DFT results

We ran CHGNet 0.3.0 (machine-learned potential) on rhombohedral Sc₂RuFeO₆ (R3) and found that its Hill shear modulus is 34.03 GPa, its Hill Young's modulus EH is 93.60 GPa, its stiffness matrix element C11 is 182.9 GPa, its stiffness matrix element C12 is 115.0 GPa, its stiffness matrix element C13 is 98.88 GPa and its stiffness matrix element C33 is 147.5 GPa. When monoclinic Ga₃Al₃NAs₅ (Pm) (-1.2% [001] uniaxial strain) is calculated with GGA-PBEsol, the N(E) within ~0.4 eV of EF is 0.036 states/eV per atom, the strain energy is 1.157 meV/atom and the uniaxial stress (tension positive) is -1.529 GPa. When trigonal In₃GaSe₄ (P3m1) (+2% (0001) biaxial strain, out-of-plane dimension fixed) is calculated with PET-OMAD-S+D3(BJ) (machine-learned potential), the strain energy is 6.178 meV/atom and the avg. in-plane stress (+ = tension) is 1.780 GPa. Measurements on unstrained VC (Fm-3m) find a volume of 9.14 Å³/atom (diffraction). When VC (P-6m2) (-1% biaxial strain in the (0001) plane) is calculated with GGA-PBEsol, the atomic volume is 9 Å³ per atom.